CaAlMn2Bi4 [Pmm2]; PBEsol; maximum spin magnetic moment on a single atom: 3.177 μB
cubic WO<sub>3</sub>, under biaxial strain of +2% in the (110) plane; GW (G0W0@LDA); calculated bandgap: 1.08 eV; vs experiment: unstrained WO3 (P21/c): band gap = 2.7 eV (indirect)
Co<sub>2</sub>NiCu<sub>3</sub> [P-3m1], lattice fixed to that of Pt<sub>2</sub>NiCu<sub>3</sub>; PBE; average distance from each atom to its closest neighbor: 2.607 Å; mean Co-site bond distance (CN = 12): 2.646 Å
ZrOS [F-43m]; CHGNet 0.3.0 (machine-learned potential); mean atomic volume: 16.1 Å³/atom; vs experiment: ZrOS (P213): volume = 15.40 Å³/atom (diffraction)
PbTiBr<sub>6</sub>, two-dimensional structure, uniaxial strain of +3.2% parallel to the shortest primitive vector, no Poisson relaxation; HSE06; calculated bandgap: 2.42 eV
Pb2TiSnO6 [P4mm], -1.2% uniaxial strain along [001]; MACE-MPA-0 (machine-learned potential); total energy per atom referenced to zero strain: 0.290 meV/atom; σ<sub>uniaxial</sub> (tensile > 0): -0.608 GPa
cubic Laves phase LaAl<sub>2</sub>, pressurized to 4.5 GPa; r2SCAN; mean atomic volume: 21.1 Å³/atom
Sc2AlN3 [Immm], -0.5% biaxial strain in the (001) plane; PBEsol; effective mass of electrons: 0.30 m_e
InAlN2 [P3m1], -1.5% uniaxial strain along [0001]; PBEsol; total energy per atom referenced to zero strain: 2.694 meV/atom; σ<sub>uniaxial</sub> (tensile > 0): -4.157 GPa
GaTe, two-dimensional structure; PBE+D3; in-plane ⟨Y<sub>2D</sub>⟩: 56.24 N/m
ThGa<sub>12</sub> [Fm-3m]; r2SCAN; mean density of states in a window of roughly ±0.4 eV centred on E<sub>F</sub>: 0.335 states/eV per atom
WMoS<sub>4</sub>, two-dimensional structure; HSE06; calculated bandgap: 2.33 eV
NaBiO<sub>3</sub> [C2/m]; r2SCAN (remark: doubtful); hole effective mass (harmonic mean over directions): 4.581 m_e
PrLiOS [P4/nmm]; CHGNet 0.3.0 (machine-learned potential) (remark: without LO-TO splitting); highest-frequency Γ mode without LO–TO splitting: 417 cm^-1
Hf<sub>2</sub>ZrTiSi<sub>4</sub> [Pm], (010) biaxial strain, ε<sub>∥</sub> = +1.6%, ε<sub>⊥</sub> = 0; RPBE; mean density of states in a window of roughly ±0.2 eV centred on E<sub>F</sub>: 0.281 states/eV per atom
Sr<sub>2</sub>ScBiO<sub>6</sub> [C2/c]; vdW-DF-cx; effective mass of electrons: 0.53 m_e
Al<sub>3</sub>PAs<sub>2</sub> [P3m1]; HSE06@PBE; calculated minimum direct band gap: 2.739 eV
ZrSe<sub>2</sub> [P4<sub>2</sub>/nmc], pressurized to 2 GPa; MACE-MPA-0 (machine-learned potential); mean atomic volume: 23.6 Å³/atom
NaLiS<sub>2</sub> [P-6m2]; PBE; hole effective mass (harmonic mean over directions): 1.487 m_e
Hf2Zr3VN6 [C2], -1.5% uniaxial strain along [010]; PBE; mean density of states in a window of roughly ±0.4 eV centred on E<sub>F</sub>: 0.375 states/eV per atom
AlGa<sub>2</sub>P<sub>2</sub>As [Imm2]; PET-OMAD-S (machine-learned potential); Voigt–Reuss–Hill shear modulus: 41.19 GPa; modulus of elasticity (Hill average): 104.2 GPa
LiMg6GaO8 [P4/mmm], -2% uniaxial strain along [110]; PBE; total (electronic + ionic) dielectric constant: 14.3
Ga<sub>3</sub>PAs<sub>2</sub> [I-4m2]; LAK; hole effective mass (harmonic mean over directions): 0.172 m_e
B1 ZnO, under biaxial strain of -1% in the (110) plane; PBE; lowest optical phonon frequency at Γ (imaginary shown as negative): 205.7 cm^-1; mean high-frequency relative permittivity: 5.476; vs experiment: unstrained ZnO (wurtzite, P63mc): electronic permittivity = 3.75